TaRu5Si4 (space group P4/mmm)
functional: SevenNet-0 (machine-learned potential)
V/N: 13.4 Å³/atom

CrMo3Ru2 (space group R-3m, #166)
functional: GGA-PBEsol
V/N: 14.4 Å³/atom

Pt2B (space group P63/mmc, #194)
functional: LDA
V/N: 12.3 Å³/atom

zircon-type lutetium orthoarsenate, at 6 GPa
functional: GGA-PBEsol
V/N: 12.1 Å³/atom
experiment: LuAsO4 (I41/amd) at ambient pressure: volume 12.53 Å³/atom (diffraction)

GaAl6BN8 (space group F-43m), at 1.5 GPa
functional: GGA-PBEsol
V/N: 9.9 Å³/atom

LiHg2BSe4 (space group I-4, #82)
functional: HSE06
V/N: 23.0 Å³/atom

Na6Ga2As3P (space group Cm, #8)
functional: LDA
remark: doubtful: it relaxed to a cell whose proportions differ from the given one's by over 8%
V/N: 22.2 Å³/atom

TiSn3S6Te2 (space group P3m1, #156)
functional: optB88-vdW
V/N: 25.1 Å³/atom

WO2 (tungsten(IV) oxide) (space group Fm-3m, #225)
functional: SevenNet-l3i5 (machine-learned potential)
V/N: 11.0 Å³/atom
experiment: WO2 (P21/c): volume 11.09 Å³/atom (diffraction)

Y3GeTe2 (space group P-3m1)
functional: rMS-RPBEl
V/N: 28.5 Å³/atom

C54 titanium digermanide (space group Fddd, #70), under biaxial strain of +0.5% in the (001) plane
functional: MS-PBEl
V/N: 15.9 Å³/atom
experiment: unstrained TiGe2 (Fddd): volume 15.97 Å³/atom (diffraction)

Ga2PAs (space group P3m1, #156)
functional: LDA
V/N: 20.9 Å³/atom

Cs2NaLiMn2Te4 (space group C222)
functional: LC-ωPBE
remark: not the ground state
V/N: 33.9 Å³/atom

BaCa2SeO6 (space group R-3, #148), under biaxial strain of +2% in the (0001) plane
functional: PBE0
V/N: 14.6 Å³/atom

Cu2TlAlS4 (space group I-4, #82)
functional: GGA-PBEsol
V/N: 19.8 Å³/atom

In3P2As (space group C222, #21)
functional: GFN1-xTB (tight binding)
V/N: 27.0 Å³/atom

Ta3Ru (space group Fm-3m, #225)
functional: PET-OMAD-S (machine-learned potential)
V/N: 16.4 Å³/atom

GaAl3N3As (space group Pm), -0.8% uniaxial strain along [100]
functional: HSE06
V/N: 13.0 Å³/atom

LuCuSn (space group P63/mmc)
functional: r2SCAN+SOC
V/N: 20.5 Å³/atom

Ga2NP (space group R3m), -1% uniaxial strain along [1-100]
functional: PET-MAD-S 1.6 (machine-learned potential)
V/N: 15.5 Å³/atom

Cr2Co (space group Fd-3m, #227), under biaxial strain of -1.5% in the (111) plane
functional: mBEEF
V/N: 10.7 Å³/atom

chalcopyrite ZnGeAs2 (space group I-42d)
functional: r2SCAN-L
V/N: 22.8 Å³/atom
experiment: volume 22.40 Å³/atom (diffraction)

Nb3V3Al2 (space group I4mm, #107)
functional: PET-OMat-S (machine-learned potential)
V/N: 15.9 Å³/atom

Mg2Zn3S4Te (space group R3m, #160)
functional: HSE06
V/N: 22.8 Å³/atom

CaRu2SiGe (space group I4mm)
functional: vdW-DF-cx
V/N: 17.3 Å³/atom

CdZn3S3Se (space group R3m, #160)
functional: SevenNet-l3i5 (machine-learned potential)
V/N: 22.5 Å³/atom

RbSr2O6At (space group R-3, #148)
functional: r2SCAN+D3(BJ)-ATM
V/N: 17.5 Å³/atom

wurtzite gallium(III) arsenide
functional: GFN1-xTB (tight binding)
V/N: 24.1 Å³/atom
experiment: GaAs (F-43m): volume 22.59 Å³/atom (diffraction)

In4PAsSb2 (space group Amm2, #38)
functional: GGA-PBEsol
V/N: 30.5 Å³/atom

Rb3WS4 (space group I-43m)
functional: r2SCAN+SOC
V/N: 32.1 Å³/atom

SrCo2Al9 (space group P6/mmm, #191)
functional: HSE06
V/N: 17.2 Å³/atom

Mg2ZrO4 (space group Imma, #74)
functional: r2SCAN+D3(BJ)
V/N: 11.7 Å³/atom